Calculated properties

CrIr3 (space group P63/mmc), (0001) surface, 6.4 Å film / vdW-DF-C09 (remark: doubtful) / theoretical bandgap energy: 0.00 eV
TaPdZn2 (space group P4/mmm), (110) surface, 6.1 Å film / MS-PBEl / theoretical bandgap energy: 0.00 eV
NiSe2 (space group P-3m1) / HSE06+D3(BJ) / theoretical bandgap energy: 0.00 eV
Ti3RhPt2, slab cut parallel to the (110) plane, about 8 Å thick ({110} on the underlying tetragonal axes), with Pd for the outermost Pt / DFT-HSE06 / theoretical bandgap energy: 0.00 eV
LaTaO4 (space group I41/a), (101) surface, 9.7 Å film / rSCAN / theoretical bandgap energy: 4.76 eV
Sc5CN4 (space group I4/m) / DFT-HSE06 / theoretical bandgap energy: 0.00 eV
Ti3AlN (space group Cmcm) / DFT-HSE06 / theoretical bandgap energy: 0.00 eV
Cd2Zn3Se5 (space group I-4m2) / r2SCAN+D3(BJ)-ATM / theoretical bandgap energy: 1.35 eV
K2CaSn2S4 (space group C2/m), (010) face, 6.0 Å film / DFT-HSE06 / theoretical bandgap energy: 2.57 eV
Ba3Sr2Pt (space group Immm), (100) face, 8.8 Å film / DFT-HSE06 / theoretical bandgap energy: 0.00 eV
BaLa2Co (space group R3m), (11-20) face, 6.1 Å film / DFT-HSE06 / theoretical bandgap energy: 0.00 eV
Pt3Zn2 (space group P4/mmm), (110) face, 4.0 Å film / DFT-HSE06 / theoretical bandgap energy: 0.00 eV
MoNi2Al (space group P4/mmm), (110) surface, 3.8 Å film / DFT-PBEsol / theoretical bandgap energy: 0.00 eV
Hf2ZrS4Te2 (space group C2/m), free-standing 2D crystal, 1 layer / r2SCAN+SOC / theoretical bandgap energy: 0.23 eV
PbSnS2, slab cut parallel to the (10-10) plane, about 8 Å thick ({211} on the underlying cubic axes), with Sr for the outermost Pb / N12-SX / theoretical bandgap energy: 0.97 eV
BaIn2P2 (space group C2/m) / evGW0@r2SCAN / theoretical bandgap energy: 0.66 eV
La2PdCuGe2 (space group P-6m2), (11-20) face, 4.3 Å film / DFT-HSE06 / theoretical bandgap energy: 0.00 eV
YAu3 (space group Pmmn), (001) surface, 5.1 Å film / DFT-HSE06 / theoretical bandgap energy: 0.00 eV
Fe3Co2Ga (space group C2/m) / v2-sregTM / theoretical bandgap energy: 0.00 eV
AcLaS4 (space group Cm) / SCAN / theoretical bandgap energy: 2.39 eV
NaSnF2Cl (space group P21/m) / DFT-r2SCAN / theoretical bandgap energy: 3.89 eV
In5As4Sb (space group Imm2), (100) face, 6.6 Å film / HISS+SOC / theoretical bandgap energy: 1.05 eV
NaClF2 (space group R-3m), (10-10) face, 7.5 Å film / DFT-HSE06 / theoretical bandgap energy: 3.69 eV
NiV2S4 (space group C2/m), (010) face, 6.3 Å film / DFT-HSE06 / theoretical bandgap energy: 0.00 eV
RaSnF6 (space group R-3), (11-20) surface, 7.6 Å film / DFT-HSE06 / theoretical bandgap energy: 7.65 eV
FrKCl2 (space group R-3m), (11-20) face, 7.0 Å film / HSE12s+SOC / theoretical bandgap energy: 4.88 eV
TiRh5Zn2 (space group I4/mmm), (100) surface, 9.8 Å film / BEEF-vdW / theoretical bandgap energy: 0.00 eV
Ge4SeTe2S (space group Cm) / evGW@r2SCAN (remark: doubtful) / theoretical bandgap energy: 0.22 eV
Sc3Au4 (space group I4/mmm) / DFT-HSE06 / theoretical bandgap energy: 0.00 eV
Ruddlesden-Popper Sr2TiO4 (space group I4/mmm), (100) surface, 7.7 Å film / DFT-HSE06 / theoretical bandgap energy: 3.73 eV; vs experiment: bulk Sr2TiO4 (I4/mmm): band gap 3.52 eV (powder, 295 K, diffuse reflectance)
Fe3Pd4Ni (space group I4/mmm) / DFT-r2SCAN / theoretical bandgap energy: 0.00 eV
In2Ga6As2Bi3Sb3 (space group C2) / BLYP / theoretical bandgap energy: 0.00 eV